Computed values

Q: What does DFT-PBEsol give for a neutral Co-on-Hf antisite in HfCo4Al3 [P4/mmm] (32-atom cell)?
A: The DOS within ~0.4 eV of EF is 0.660 states/eV per atom, the degree of spin polarisation around EF is -1.58 % and the largest single-site spin moment (m_max) is 1.471 Bohr magnetons.

Task: estimate the DFT (r2SCAN) result for MgHfZn2 [P4/mmm].
Answer: a 4.483 angstrom, unit cell dimension c 3.438 angstrom, mass density 8.014 g/cm3, mean nearest-neighbour distance 2.825 angstrom and mean nearest-neighbour (NN) distance of zinc for a coordination number of 14 3.011 angstrom

Q: What does r2SCAN+rVV10 give for the (001) surface of FeAlGe [P4/nmm] (21.9 Å film)?
A: The work function Φ is 4.11 eV.

Q: What does DFT (r2SCAN) give for the (101) surface plane of Co2ZnAl3 [P4/mmm] (10.9 Å thick film)?
A: The work function Φ is 4.15 eV.

Q: What does DFT (LDA) give for a nanosheet of SnSe [P21/m] (4 layers thick) (remark: doubtful: the cells may differ in a second way, such as a distortion that only some of them made, so their differences needn't come from the stated change)?
A: The electron affinity is 4.07 eV.
Experimentally, SnSe (orthorhombic (GeS-type, Pnma)) has an electron affinity of 4.03 eV ((100) face, photoemission plus optical absorption).

Task: estimate the SevenNet-l3i5 (machine-learned potential) result for TiRu2Si [Fm-3m].
Answer: GH 54.91 GPa, modulus of elasticity (Hill average) 154.1 GPa, C11 331.0 GPa, C12 233.1 GPa, C44 59.30 GPa and ν (Hill average) 0.403

Task: estimate the PBEsol+SOC result for a thin (010)-oriented layer of LuYO4 (~7 Å thick, indexed on the ordered crystal's axes).
Answer: electron affinity 1.57 eV

Task: estimate the hybrid DFT (HSE06) result for HfCuZn [P-62m].
Answer: DOS within ~0.2 eV of EF 0.439 states/eV per atom

Task: estimate the DFT-PBEsol result for a neutral W vacancy defect (next to 3 S and 3 Se) in W2Mo3S6Se4 [Cm] (30-atom supercell).
Answer: largest single-site spin moment (m_max) 0.000 Bohr magnetons

Task: estimate the DFT (LDA) result for Sc on the Zr site in a sheet of ZrTiSe2Te2 (1 in every 12 substituted) (remark: doubtful: the run may have ended in a false, metastable or unconverged electronic or spin state).
Answer: total magnetic moment per cell 0.068 Bohr magnetons and largest single-site spin moment (m_max) 0.004 Bohr magnetons

Q: What does DFT (LDA) give for the (10-10) surface plane of YCuIn [P-62m] (12.9 Å thick film)?
A: The work function Φ is 3.57 eV.

Task: estimate the DFT (LDA) result for a thin (311)-oriented layer of NiSi2 (thickness: approx. 15 Å).
Answer: work function Φ 5.01 eV

Task: estimate the DFT (r2SCAN) result for a neutral Ir vacancy in MgIrZn2O6 [R3] (40-atom cell).
Answer: DOS within ~0.4 eV of EF 0.480 states/eV per atom

Q: What does DFT (r2SCAN) give for Ga3Al2PAs4 [Cm]?
A: The formation enthalpy is -0.54 eV per atom.

Task: estimate the DFT-PBEsol result for Ag3SF2 [C2/m].
Answer: DOS within ~0.4 eV of EF 0.264 states/eV per atom

Q: What does DFT-PBEsol give for the (10-10) surface plane of PdRuF6 [R-3] (4.3 Å thick film)?
A: The mean nearest-neighbour distance is 1.903 angstrom, the height difference between the highest and lowest nuclei in the film is 7.530 angstrom and the smallest interatomic separation is 1.825 angstrom.

Task: estimate the DFT (LDA) result for Na2MnH6 [Fm-3m].
Answer: magnetization M 0.33 μB per atom

Q: What does MS-PBEl give for the (10-10) surface of Hf3Ir2RhAl3 [P-62m] (12.4 Å film) (remark: doubtful: it includes the strain energy of another functional's geometry)?
A: The E_surf is 2.34 J m-2.

Task: estimate the DFT-PBEsol result for K3RbCdP2 [R3m].
Answer: formation enthalpy -0.32 eV per atom

Q: What does DFT-PBEsol give for CsBrF6 [R-3]?
A: The atomic volume is 18.4 Å^3/atom.
In the lab, it shows a volume of 17.48 Å³/atom (diffraction).

Task: estimate the hybrid DFT (HSE06) result for Hg substituting for In (site 1 of 2) in In3AlP2As2 [Amm2] (8.33% Hg).
Answer: calculated largest energy gap near the Fermi level 1.075 eV and calculated HOMO-LUMO gap 0.000 eV

Q: What does DFT (r2SCAN) give for a neutral Co vacancy defect in CoPt2Al [P4/mmm] (32-atom supercell)?
A: The DOS within ~0.4 eV of EF is 0.389 states/eV per atom, the degree of spin polarisation around EF is -36.05 %, the total magnetic moment per cell is 14.22 Bohr magnetons and the largest single-site spin moment (m_max) is 2.029 Bohr magnetons.

Task: estimate the SevenNet-l3i5 (machine-learned potential) result for SrPb3Cu2O4F4 [Amm2].
Answer: formation enthalpy -1.75 eV per atom

Q: What does DFT-PBEsol give for a neutral native In interstitial in NiIn2SnO6 [R3] (40-atom supercell)?
A: The maximum host-atom displacement is 3.205 angstrom.

Task: estimate the rVV10 result for Te on the Sn site in 4H-SnS2 (1 in every 18 substituted).
Answer: energy of substitution 1.41 eV

Q: What does WC give for Ti3InN [C2/m] (remark: doubtful: it includes the strain energy of another functional's geometry)?
A: The formation enthalpy is -1.02 eV per atom.

Task: estimate the HISS result for In2S5 [Cc].
Answer: calculated largest energy gap near the Fermi level 2.284 eV and calculated HOMO-LUMO gap 2.284 eV

Q: What does LDA+U give for a neutral Pu-on-Na antisite (site 2 of 3) in Na5PuO6 [C2/m] (36-atom cell)?
A: The total magnetic moment per cell is 10 Bohr magnetons and the largest single-site spin moment (m_max) is 3.109 Bohr magnetons.

Task: estimate the r2SCAN+rVV10 result for Mo on the Mn site in MnFeAs [F-43m] (1 in every 8 substituted) (remark: doubtful).
Answer: energy of substitution -0.50 eV

Task: estimate the DFT (r2SCAN) result for Ir5Co7 [Pmm2].
Answer: DOS within ~0.4 eV of EF 0.884 states/eV per atom, degree of spin polarisation around EF -35.80 % and largest single-site spin moment (m_max) 2.065 Bohr magnetons

Q: What does hybrid DFT (HSE06) give for Zn substituting for Co in CoAsO4 [Pnc2] (1 in 4)?
A: The calculated largest energy gap near the Fermi level is 2.146 eV, the calculated HOMO-LUMO gap is 0.335 eV, the total magnetic moment per cell is 1 Bohr magnetons and the largest single-site spin moment (m_max) is 0.229 Bohr magnetons.

Task: estimate the r2SCAN+rVV10 result for a sheet of WMoSeTe3 [Pmn21] (1 layer).
Answer: formation enthalpy -0.23 eV per atom